Computed values

r²SCAN gives Zr2NbWC4 in C2/m (+2.4% uniaxial strain along [100], other dimensions held) a calculated E_g of 0.0 eV. PBE gives Al4 N1 P3 in P-43m a lowest Γ-point phonon frequency excluding acoustic modes (imaginary reported as negative) of 154.6 1/cm. PBE+U predicts that InCrO3 in Pna21 (spins alternating (010) planes) (remark: doubtful: it includes the strain energy of another functional's geometry) has a ΔE vs. ferromagnetic start of 12.09 meV per Cr atom. LDA predicts that ZrMoN2 in P-3m1 (-2% uniaxial strain along [1-100]) has a D(E) averaged from about 0.2 eV below to about 0.2 eV above E_F of 0.300 states/eV per atom, an average Fermi velocity of 3.588 10⁵ m/s, an E_strained − E_unstrained of 5.330 meV atom⁻¹ and a uniaxial normal stress (compression negative) of -8.049 GPa. PBE predicts that orthorhombic Ag3Sn (+1.6% uniaxial strain along [001]) has an atomic volume of 19 A^3/atom. Experiment gives unstrained Ag3Sn (Pmmn) a volume of 18.49 Å³/atom (diffraction). PET-OMat-S (machine-learned potential) gives Ge1 O4 Ti1 in F-43m a G_Hill of 21.59 GPa, a Young's modulus (Voigt–Reuss–Hill average) of 60.33 GPa, a second-order elastic constant C11 of 115.7 GPa, a second-order elastic constant C12 of 88.47 GPa, a second-order elastic constant C44 of 29.41 GPa and a ν_H of 0.397. PBEsol gives Hf1 Hg2 Si2 Zr1 in P-3m1 an atomic volume of 18 A^3/atom. LAK predicts that C1 Nb1 W1 in P4/nmm has a D(E) averaged from about 0.2 eV below to about 0.2 eV above E_F of 0.449 states/eV per atom. rSCAN gives a 2D sheet of Ge1 S2 Se2 Sn1 (remark: doubtful) a valence band maximum below the vacuum level of 6.5 eV. PET-OMat-S (machine-learned potential) predicts that Fe1 Ni1 in C2/m has an E_f of 0.0 eV/atom. PBE predicts that V2O3 in R-3m has a D(E) averaged from about 0.2 eV below to about 0.2 eV above E_F of 0.465 states/eV per atom. HSE06 gives Ga2Al3Sb5 in R3m a calculated E_g of 1.4 eV.